We ran Stillinger-Weber (force field) on coloradoite (HgTe) (uniaxial strain ε = +2.4% along [001]) (remark: without LO-TO splitting) and found that its highest optical phonon frequency at Γ is 170 1/cm. Experimentally, HgTe (zinc blende, F-43m) has a highest zone-centre phonon of 116 cm⁻¹ (film, 1.5 K, resonant Raman scattering).
When ordered CdS0.5Se0.5 (space group P3m1, #156) (-3% (0001) biaxial strain) is calculated with GGA-PBE (remark: without LO-TO splitting), the highest optical phonon frequency at Γ is 258 1/cm.
We ran MACE-MPA-0 (machine-learned potential) on ordered TiRuAs0.5P0.5 (space group P-6, #174) (remark: without LO-TO splitting) and found that its highest optical phonon frequency at Γ is 361 1/cm.
When ScBi2FeO6 (space group R3) is calculated with PET-OMat-S (machine-learned potential) (remark: without LO-TO splitting), the highest optical phonon frequency at Γ is 633 1/cm.
We ran PET-OMAD-S (machine-learned potential) on ordered InAs0.25Sb0.75 (space group P-4m2, #115) (pressurized to 3 GPa) (remark: without LO-TO splitting) and found that its highest optical phonon frequency at Γ is 214 1/cm.
When ordered Ga0.5Al0.5N (space group R3m, #160) (+2% (0001) biaxial strain) is calculated with LDA (remark: without LO-TO splitting), the highest optical phonon frequency at Γ is 710 1/cm.
When B2SbN (space group P-4m2, #115) is calculated with GGA-PBEsol (remark: without LO-TO splitting), the highest optical phonon frequency at Γ is 798 1/cm.
When RuCoNi2Si8 (space group R-3m) is calculated with MACE-MPA-0 (machine-learned potential) (remark: without LO-TO splitting), the highest optical phonon frequency at Γ is 343 1/cm.
When ordered Sn0.5Ge0.5Se0.5Te0.5 (space group Pmm2, #25) (-0.75% (001) biaxial strain) is calculated with LDA (remark: without LO-TO splitting), the highest optical phonon frequency at Γ is 167 1/cm.
We ran GGA-PBE on Heusler Ru2AlTi (remark: without LO-TO splitting) and found that its highest optical phonon frequency at Γ is 318 1/cm.
We ran GFN1-xTB (tight binding) on CuPt-ordered GaP0.5As0.5 (+1.5% (0001) biaxial strain) (remark: without LO-TO splitting) and found that its highest optical phonon frequency at Γ is 301 1/cm.
When Ru2YSi2 (space group I4/mmm, #139) is calculated with GGA-PBEsol (remark: without LO-TO splitting), the highest optical phonon frequency at Γ is 401 1/cm.
When monoclinic In2Ge2O7 (uniaxial strain ε = -2% along [010]) is calculated with GGA-PBEsol (remark: without LO-TO splitting), the highest optical phonon frequency at Γ is 977 1/cm.
We ran MACE-MPA-0 (machine-learned potential) on Ge11Sn (space group P3m1, #156) (remark: without LO-TO splitting) and found that its highest optical phonon frequency at Γ is 268 1/cm.
When MgB2Cl8 (space group P-3m1, #164) is calculated with PET-OMat-S+D3(BJ) (machine-learned potential) (remark: without LO-TO splitting), the highest optical phonon frequency at Γ is 756 1/cm.
When SnAl2BaO6 (space group R32, #155) is calculated with MACE-MPA-0 (machine-learned potential) (remark: without LO-TO splitting), the highest optical phonon frequency at Γ is 722 1/cm.